compound	space group	case	functional	remark	volume [Å³/atom]	expt.
YOBiS₂	P4/nmm, No. 129	-	r2SCAN+D3(BJ)	-	21	-
ordered Mg₀.₂₅Zn₀.₇₅Se₀.₅Te₀.₅	P3m1, No. 156	(0001) biaxial strain, ε = +0.8%	AM05	-	27	-
Fe₄DyLu	F4̄3m, No. 216	(001) biaxial strain, ε = +2.4%	GGA-PBEsol	-	15	-
TaScBa₂O₆	P4/mmm, No. 123	+1.5% [100] uniaxial strain	SevenNet-l3i5 (machine-learned potential)	-	15	-
ordered Sn₀.₂₅Ge₀.₇₅Se	Pm, No. 6	+0.75% [010] uniaxial strain	DFT-LDA	-	22	-
La₂ScYO₆	P3̄m1, No. 164	-	GGA-PBEsol	-	16	-
TiS₂ (titanium disulfide)	P3̄m1, No. 164	-	PBE+D3(BJ)	-	18	volume = 18.96 Å³/atom (diffraction)
WN (tungsten mononitride)	P6₃mc, No. 186	-	r²SCAN	-	12	WN (P-6m2): volume = 10.23 Å³/atom (diffraction)
NiMo₂TiSi₄	Pm, No. 6	-3% [100] uniaxial strain	SevenNet-0 (machine-learned potential)	doubtful: it relaxed to a cell whose proportions differ from the given one's by over 8%	14	-
ScTaO₄ (scandium tantalate)	P2₁/c, No. 14	-	GGA-PBE	-	12	-
Na₆Te₂O₈FCl	Fm3̄m, No. 225	-	SevenNet-l3i5 (machine-learned potential)	-	18	-
tetragonal tungsten disilicide	I4/mmm, No. 139	-	GGA-PBE	-	14	volume = 13.48 Å³/atom (diffraction)
Pb₃Se₂Te	C2/c, No. 15	-	GFN1-xTB (tight binding)	-	27	-
NbWSSe₃	P3m1, No. 156	-	GFN1-xTB (tight binding)	doubtful: it relaxed to a cell whose proportions differ from the given one's by over 8%	18	-
MgGeO₃ (magnesium metagermanate)	Cm, No. 8	-	r²SCAN	-	11	MgGeO3 (C2/c): volume = 10.88 Å³/atom (293 K, diffraction)
ZnSe (zinc selenide)	-	(110) biaxial strain, ε = -2.25%	GGA-PBEsol	-	22	unstrained ZnSe (F-43m): volume = 22.55 Å³/atom (diffraction)
ordered Hf₀.₄Ti₀.₆O₂	R3̄m, No. 166	under 10 GPa pressure	GGA-PBE	-	10	-
TiTaO₄	Cmmm, No. 65	(100) biaxial strain, ε = +0.75%	GGA-PBE	-	12	-
TiLi₈O₆	R3̄, No. 148	-	PET-OMAD-S (machine-learned potential)	-	8	-
ordered TiTa₀.₅Nb₀.₅Si₄	Pm, No. 6	-	r²SCAN	-	15	-
L12 FeNi3	Pm-3m	-	EAM (force field)	-	11	volume = 11.14 Å³/atom (diffraction)
2H-SiC	P63mc	-	MS2	-	10	volume = 10.34 Å³/atom (diffraction)
HgCdSeTe	Pmm2	-	GGA-PBE	-	33	-
Sb4SeTe5	Cm	-	PBE+D3(BJ)	-	30	-